Calculated properties

formula; symmetry; case; method; remark; result; measured
monoclinic Ga2Ge2O7; P2_1/c; -; r2SCAN, without spin-orbit coupling, at 300 K; -; "electron density-of-states effective mass 0.32 mₑ; hole DOS mass 9.67 mₑ"; -
orthorhombic ordered NbGaGe0.5Si0.5; Amm2; -; DFT (r2SCAN); -; bulk modulus K 153 GPa; -
orthorhombic HfZnAsN; Pmmn; -; DFT (r2SCAN); -; V/N 17.4 Å^3/atom; -
monoclinic Ta; P2/m; -; DFT-PBEsol; -; bulk modulus K 206 GPa; Ta (Im-3m): bulk modulus 193 GPa
monoclinic Cs2MgP2S6; P2_1/c; -; r2SCAN+rVV10; -; enthalpy of formation -1.10 eV per atom; -
CaMg26O27; Fm-3m; -; r2SCAN+rVV10; -; "E_ST (hole) 0.54 eV; hole polaron level depth (ε_pol − E_VBM) 1.53 eV"; -
hexagonal TbNb4S8; P6_3/mmc; -; DFT (r2SCAN); -; "shear modulus of elasticity 48 GPa; Young's modulus 119 GPa"; -
tetragonal Sr3BN3; P4/mmm; -; r2SCAN+rVV10; -; bulk modulus K 75 GPa; -
orthorhombic Mg3AsN; Imma; -; hybrid DFT (HSE06); -; calculated E_gap 2.28 eV; -
Bi4Te3S3; R3m; -; HSE06+D3; -; calculated E_gap 0.56 eV; Bi2Te1.5S1.5 (alloy, R-3m): band gap 0.2 eV (ARPES at 10-80 K)
cubic CuGe4Te4; P-43m; -; DFT (r2SCAN); -; V/N 25.3 Å^3/atom; -
tetragonal ordered HfSn0.5Si0.5O4; I-42m; -; DFT (r2SCAN); -; calculated E_gap 3.43 eV; -
Mg3BN3; P63/mmc; -; a learned potential, on slabs that it relaxed and DFT didn't; -; "⟨γ⟩_Wulff (MLIP-relaxed slabs, not DFT-relaxed) 1.41 J/m2; Wulff area fraction of the main facet family from slabs relaxed with a machine-learning potential but not with DFT 53 %; Wulff shape flatness (MLIP-relaxed slabs, no DFT relaxation) 1; equilibrium crystal shape (ECS) elongation from MLFF-relaxed slabs without DFT relaxation 1.88; sphericity of the equilibrium crystal shape from slabs relaxed with a machine-learning potential rather than DFT 0.90"; -
trigonal Bi2Ge2S5; P-3m1; -; r2SCAN+rVV10; -; "shear modulus of elasticity 27 GPa; Young's modulus 67 GPa"; -
trigonal TlPa3O8(0001) slab; P-3m1; -; r2SCAN+rVV10; may be polar; E_surf 1.27 J/m2; -
orthorhombic V48Ga15BC16; Amm2; spin-paired calculation; DFT (r2SCAN); -; calculated E_gap 0.00 eV; -